First-principles data

Crystal & Symmetry & Case & Functional & Remark & Result & measured \\
\hline
W3MoSSe7 & Pm & neutral Se vacancy (site 3 of 7), 24-atom cell, from the pure elements & r2SCAN+rVV10 & - & ΔE$_{f}$ 3.24 eV & - \\
A15 Nb$_{3}$Ga & - & - & WC & - & cell volume per atom 16.9 Å3/atom & volume = 17.21 Å³/atom (diffraction) \\
tetragonal intermetallic Ti$_{5}$WMn$_{4}$ & P4/mmm & - & MACE-MPA-0 (machine-learned potential) & - & cell volume per atom 13.8 Å3/atom & - \\
tetragonal intermetallic Pd$_{2}$AuCu$_{3}$ & P4/mmm & - & DFT (PBEsol) & - & lowest optical phonon frequency at Γ (imaginary shown as negative) 91.98 cm⁻¹ & - \\
hexagonal intermetallic LaRh$_{3}$Ga$_{2}$ & P6/mmm & neutral C interstitial (C$_{\mathrm{i}}$), 36-atom cell, from the pure elements & hybrid DFT (HSE06) & doubtful: it includes the strain energy of another functional's geometry & ΔE$_{f}$ 1.75 eV & - \\
trigonal InAlAsSb & P3m1 & - & DFT (r2SCAN) & - & stiffness matrix element C44 23.73 GPa; VRH Poisson's ratio 0.276; polycrystalline longitudinal elastic wave velocity v$_{l}$ 4.452 km s⁻¹; isotropic aggregate V$_{S}$ 2.477 km s⁻¹; Debye temperature (elastic) 267.5 K & - \\
trigonal zirconium titanium molybdenum nitride (Zr$_{2}$TiMo$_{3}$N$_{6}$) & P312 & O replacing N (ON), 1 in 18 & DFT (PBEsol) & - & substitution energy E$_{sub}$ -1.65 eV & - \\
tetragonal intermetallic CaY$_{2}$Au$_{3}$ & P4/mmm & Ni replacing Au (NiAu) (14-fold site), 1 in 12 & DFT (r2SCAN) & - & substitution energy E$_{sub}$ 1.43 eV & - \\